We ran r2SCAN+U on Na3Sc2V3O12 garnet and found that its volume per atom is 12.4 Å³ per atom. When Li8 Te12 Th3 Zr1 (space group P2, no. 3) is calculated with r2SCAN, the volume per atom is 29.1 Å³ per atom. We ran HSE06 on BeAl3SiAs5 (space group P2) and found that its volume per atom is 21.3 Å³ per atom. We ran r2SCAN on In14 Ni21 Sb2 Sn5 (space group P6/mmm, no. 191) and found that its volume per atom is 17.0 Å³ per atom. When Cu2 S4 Sr1 Th1 (space group C2/m, no. 12) is calculated with r2SCAN, the volume per atom is 24.0 Å³ per atom. When Cd7 Gd1 Sb1 Se8 Te7 Zn8 (space group R3m, no. 160) is calculated with r2SCAN+rVV10, the volume per atom is 28.6 Å³ per atom. When Bi2 Mg1 S4 (space group Pnma, no. 62) is calculated with r2SCAN, the volume per atom is 26.7 Å³ per atom. We ran r2SCAN on Al4 Mg1 Sc5 (space group P4/mmm, no. 123) and found that its volume per atom is 19.9 Å³ per atom. We ran r2SCAN on Co1 Mn4 Sb4 (space group C2/m, no. 12) and found that its volume per atom is 19.8 Å³ per atom. When Hf2 O10 Sn3 (space group Cmmm, no. 65) is calculated with HSE06, the volume per atom is 12.3 Å³ per atom. When Br1 Cu1 Mo1 S1 (space group P6_3/m, no. 176) is calculated with r2SCAN, the volume per atom is 23.7 Å³ per atom. When FeCo2 (space group I4/mmm) is calculated with r2SCAN, the volume per atom is 11.2 Å³ per atom. We ran r2SCAN on SrTa2O6 (space group P4/m) and found that its volume per atom is 13.5 Å³ per atom. As measured, SrTa2O6 (Pnma) has a volume of 13.12 Å³/atom (diffraction). When Bi1 In1 O6 Te1 (space group P312, no. 149) is calculated with r2SCAN, the volume per atom is 13.8 Å³ per atom. When Al5 Lu5 O18 Si1 Sr1 (space group P2_1, no. 4) is calculated with r2SCAN, the volume per atom is 9.9 Å³ per atom. When CuAl (space group P213) is calculated with r2SCAN, the volume per atom is 13.3 Å³ per atom. In experiments on CuAl (C2/m), the volume is 14.03 Å³/atom (diffraction). When Ba1 La2 N1 O2 (space group P-3m1, no. 164) is calculated with r2SCAN+rVV10, the volume per atom is 18.5 Å³ per atom. We ran r2SCAN+rVV10 on Au1 Rb2 (space group P-3m1, no. 164) and found that its volume per atom is 55.9 Å³ per atom. We ran r2SCAN on BAs3N (space group P1) and found that its volume per atom is 22.7 Å³ per atom. We ran r2SCAN on Cu2 Na4 S1 Te2 (space group Cmcm, no. 63) and found that its volume per atom is 27.6 Å³ per atom. We ran r2SCAN+U+rVV10 on Ag2MnTeO6 (space group Imma) and found that its volume per atom is 12.4 Å³ per atom. We ran r2SCANh on Hf1 Pb2 S6 Th1 (space group P2_1/c, no. 14) and found that its volume per atom is 25.3 Å³ per atom. We ran r2SCAN+D4 on Sb3 Zr1 (space group P2_1/m, no. 11) and found that its volume per atom is 25.8 Å³ per atom. We ran r2SCAN+rVV10 on Br1 F3 Sn1 Zn1 (space group R3m, no. 160) and found that its volume per atom is 23.4 Å³ per atom.